CeCu2Si2 (I4/mmm, no. 139) (at 8 GPa) was studied in DFT (PBEsol), where its mean atomic volume equals 14.9 Å³/atom. When CeCu2Si2 (I4/mmm) at ambient pressure is measured, the volume is 16.59 Å³/atom (198 K, diffraction).
Within SevenNet-l3i5 (machine-learned potential), Ti3Fe4Sn (P4/mmm, no. 123) (remark: without LO-TO splitting) is found to have an ω_max(Γ) of 311 cm^-1.
CoPtCuAl3 (Cmmm) was studied in PET-OMat-S (machine-learned potential), where its Hill shear modulus equals 52.73 GPa, its modulus of elasticity (Hill average) equals 141.9 GPa, its ν_VRH equals 0.345, its longitudinal sound velocity v_l (polycrystalline) equals 5.171 km/s, its transverse wave speed c_T in a polycrystalline solid equals 2.515 km/s and its Debye temperature from elastic constants equals 355.7 K.
Within r2SCAN meta-GGA, Pb3O4 (P42/mbc) is found to have a cell parameter a of 8.902 Å, a lattice parameter c of 6.645 Å, a D_calc of 8.646 g/cm3, an average nearest-neighbor distance of 2.194 Å, a minimum first-shell distance around Pb of 2.156 Å and a longest Pb–neighbour distance in the first coordination sphere of 2.337 Å. As measured, it has a = 8.815, c = 6.565 Å (minium, 298 K, X-ray diffraction) and a density of 9.1 g/cm³ (298 K).
Within optPBE-vdW, Hf3NbN4 (Pmmm) is found to have a density of states within about 0.4 eV of the Fermi energy of 0.329 states/eV per atom.
Within PET-OMat-S (machine-learned potential), Ta6Pt7 (R-3m, no. 166) is found to have a mean atomic volume of 16.9 Å³/atom.
Within rVV10, C8H12 (C2/c) (at 4 GPa) is found to have an average electron effective mass of 1.13 m_0.
Within DFT (PBEsol), Au7Pb (Fm-3m) (remark: doubtful) is found to have a density of states within about 0.2 eV of the Fermi energy of 0.351 states/eV per atom, a Hill shear modulus of 13.43 GPa, a modulus of elasticity (Hill average) of 39.06 GPa, a ν_VRH of 0.454, a longitudinal sound velocity v_l (polycrystalline) of 2.966 km/s and a transverse wave speed c_T in a polycrystalline solid of 0.860 km/s.